Simulation summary

L10 AuCu (P4/mmm), +2% biaxial strain in the (001) plane, other dimensions held | GGA-PBE | ⟨dNN⟩: 2.749 Å | distance from copper to the closest atom in its first coordination shell: 2.749 Å
breithauptite (NiSb) (P6₃/mmc) | GGA-PBEsol | formation energy per atom: -0.32 eV atom⁻¹; vs expt.: formation enthalpy = -66.2 kJ/mol (γ)
Sn2Si3C4Ge (R3m) | MACE-MPA-0 (machine-learned potential) (remark: without LO-TO splitting) | highest optical phonon frequency at Γ: 782 cm^-1
strontium manganese copper oxide Sr₂Mn₂CuO₅ (C2/m) | r²SCAN | largest on-site spin moment: 4.320 μB
cesium gold sulfide Cs₄Au₆S₅ (P31m) | PBEsol+D3(BJ) (remark: doubtful: it relaxed to a cell whose proportions differ from the given one's by over 8%) | effective mass of electrons: 0.66 m0
rock-salt CsF (Fm3̄m), biaxially strained by +3% in the (001) plane | r²SCAN | mean atomic volume: 28.4 Å^3/atom; vs expt.: unstrained CsF (Fm-3m): volume = 27.11 Å³/atom (diffraction)
tin tungsten oxide SnWO₅ (I4mm), constrained to the TiWO₅ lattice | SCAN (remark: doubtful) | effective mass of electrons: 1.07 m0
MoSSe (P3̄m1) | GFN1-xTB (tight binding) (remark: doubtful: it relaxed to a cell whose proportions differ from the given one's by over 8%) | mean atomic volume: 19.1 Å^3/atom
cesium iron manganese oxide CsFeMnO₄ (Cm) | r²SCAN | largest on-site spin moment: 3.940 μB
scandium zinc thallium carbide ScZnTlC₂ (P4̄m2) | GGA-PBE | mean atomic volume: 17.4 Å^3/atom
Cd3Zn2S3Se2 (R3m), -4.5% uniaxial strain along [1-100] | Stillinger-Weber (force field) | mean atomic volume: 23.5 Å^3/atom
TeSe₅ (C2), ordered, space group C2, 17% unlike pairs | PBE+D3(BJ) | formation energy per atom: 0.01 eV atom⁻¹
CoNi₃Ge₂Si₂ (Pm), under uniaxial strain of +0.5% in the [001] direction | WC | density of states N(E) averaged over approximately EF ± 0.2 eV: 0.310 states/eV per atom
Hg₅Se₄Te (I4̄m2), +2% [001] uniaxial strain, lateral dimensions fixed | Stillinger-Weber (force field) (remark: without LO-TO splitting) | highest optical phonon frequency at Γ: 209 cm^-1
intermetallic W₂CuAl₅ (P4/mmm), biaxially strained by +1.6% in the (110) plane | GGA-PBEsol (remark: doubtful) | density of states N(E) averaged over approximately EF ± 0.2 eV: 0.131 states/eV per atom
W₄Se₇Te (Cm) | TASK (remark: doubtful) | effective mass of electrons: 0.48 m0